Cd2AsSe4F [P1] by r2SCAN+rVV10 → density 5.13 g/cm³, energy above competing phases 87 meV/atom, cohesive energy 2.88 eV/atom, states at Fermi level 0.00 per eV per atom
orthorhombic PdTa2O7 [P21212] by r2SCAN+rVV10 → net magnetic moment 0.00 μB per atom
cubic Rb2PaTiTe6 [Fm-3m] by r2SCAN+rVV10 → calculated band gap 0.00 eV
CuAuCdO [P4mm] by DFT-r2SCAN → formation energy -0.41 eV per atom
tetragonal LaBiOSeS [P4/nmm] by DFT-HSE06 → calculated band gap 1.06 eV [expt.: band gap = 0.5 eV (polycrystal, diffuse reflectance)]
orthorhombic YAu3O6 [Pmmn] by DFT-r2SCAN → volume 14.1 Å³ per atom
monoclinic Cd3MnFe7GaS16 [C2] by DFT-r2SCAN → shear modulus 18 GPa, Young's modulus 46 GPa
monoclinic GeTaO4 [C2/m] by DFT-r2SCAN → volume 15.0 Å³ per atom